Computed values

crystal	space group	system	method	theoretical band gap [eV]	observed
InAlPAs	Pmm2	+2% biaxial strain in the (001) plane	LMBJ	1.80	-
AgInTe2	I-42d	-	EV93	0.61	band gap 0.96 eV
WTiZr2S8	C2/m	-	DFT (PBEsol)	0.00	-
LiHfPtIn	F-43m	-	hybrid DFT (HSE06)	1.45	-